First-principles data

Calculations on ZnBr2 (I41/acd) with r2SCAN meta-GGA yield a lattice constant a of 11.790 Å and a c of 21.578 Å. When it is measured, a = 11.389, c = 21.773 Å (diffraction).
With HSE06+D3, we obtain for rock-salt HfC (Fm-3m) an enthalpy of formation of -1.1 eV atom⁻¹. As measured, it has a formation enthalpy of -55 kcal/mol, or -1.19 eV/atom (cubic face-centered).
Calculations on orthorhombic Nd2Te3 (Pnma) with r²SCAN+rVV10 yield a lattice constant a of 12.294 Å, a b of 4.411 Å and a c of 11.982 Å. When it is measured, a = 12.186, b = 4.387, c = 11.869 Å (153 K, diffraction, on the paper's own axes).
Calculations on monoclinic CrP4 (C2/c) with PBE+D3 yield an enthalpy of formation of -0.4 eV atom⁻¹.
With rVV10, we obtain for VCo3 (P63/mmc) an enthalpy of formation of -0.2 eV atom⁻¹.
Calculations on orthorhombic BaNiF4 (Cmc2_1) with r²SCANh yield a lattice constant a of 4.154 Å, a b of 14.420 Å and a c of 5.783 Å. As measured, BaNiF4 (Cmc21) has a = 4.159, b = 14.492, c = 5.808 Å (296 K, diffraction, on the paper's own axes).
Calculations on K2NiF4-type Sr2TiO4 with BLYP yield an enthalpy of formation of -3.2 eV atom⁻¹. Experiment gives it a formation enthalpy of -2288 kJ/mol (298 K, Kubaschewski's thermochemical tables).
Calculations on cubic RuSe2 (Pa-3) with rVV10 yield a lattice constant a of 6.084 Å. When RuSe2 (Pa-3) is measured, a = 5.934 Å (pyrite).
Calculations on hexagonal Zn2Mo3O8 (P6_3mc) with BLYP yield an enthalpy of formation of -1.9 eV atom⁻¹.
Calculations on NaTl-type LiIn with DFT (PBE) yield a vL of 3.03 km s⁻¹, a transverse speed of sound of 1.36 km s⁻¹ and a Debye temperature θD of 140 K.
With revPBE+D3, we obtain for ZrW2O8 (P213) (remark: D3 may have made this false) a V/N of 18 Å3/atom. In the lab, it shows a volume of 17.44 Å³/atom (diffraction).
Calculations on B11 ZrAg (P4/nmm) with HSEsol yield a V/N of 19 Å3/atom. In experiments on it, the volume is 19.85 Å³/atom (diffraction).
With MS2, we obtain for cubic CePt2 (Fd-3m) a net magnetic moment μ of 0.3 μB/atom.
Calculations on fluorite TbO2 (Fm-3m) (4f electrons in the valence) with LDA+U (remark: in its own antiferromagnetic order) yield a net magnetic moment μ of 0.0 μB/atom.
Calculations on ZnGa2O4 spinel with HSE06+D3 yield a shear modulus of a randomly oriented polycrystal of 89.7 GPa, an aggregate Young's modulus of 235 GPa, a Poisson coefficient ν in the isotropic approximation of 0.309, an elastic tensor component C11 of 281 GPa, an elastic tensor component C12 of 168 GPa and an elastic tensor component C13 of 168 GPa. As measured, it has a Young's modulus of 227 GPa (polycrystal).
With r²SCAN+D4, we obtain for Ca3Al2Si3O12 (Ia-3d) a vL of 9.41 km s⁻¹, a transverse speed of sound of 5.52 km s⁻¹ and a Debye temperature θD of 837 K. Experiment gives it a longitudinal speed of sound of 9.31 km/s (grossular, 298 K, Voigt-Reuss-Hill average), a transverse speed of sound of 5.453 km/s (grossular garnet, 300 K, isotropic average from elastic moduli) and a Debye temperature of 824 K (grossular garnet, 300 K).
Calculations on Pb4(BO3)2(SO4) (P21/c) (on the r2SCAN structure) with PBE0 yield a calculated energy band gap of 4.9 eV. When it is measured, the band gap is 4.03 eV (monoclinic).
Calculations on orthorhombic BaH2 (Pnma) with r²SCAN+rVV10 yield an E_coh of 2.96 eV atom⁻¹.
With DFT (PBEsol), we obtain for RhSb3 (Im-3) a V/N of 25 Å3/atom. In the lab, it shows a volume of 24.59 Å³/atom (diffraction).
With revPBE, we obtain for α-LiZnPO4 a low-frequency dielectric constant of 6.
With HSE06+D3, we obtain for orthorhombic Ba2In2Se5 (Pbca) a calculated energy band gap of 2.4 eV.
Calculations on mullite-type Bi2Ga4O9 with rev-vdW-DF2 yield a V/N of 13 Å3/atom. When Bi2Ga4O9 (Pbam) is measured, the volume is 13.00 Å³/atom (diffraction).
With rev-vdW-DF2, we obtain for paratellurite (TeO2) a V/N of 15 Å3/atom. In experiments on it, the volume is 14.66 Å³/atom (diffraction).
With r²SCANh, we obtain for trigonal CaZn2N2 (P-3m1) an enthalpy of formation of -0.5 eV atom⁻¹.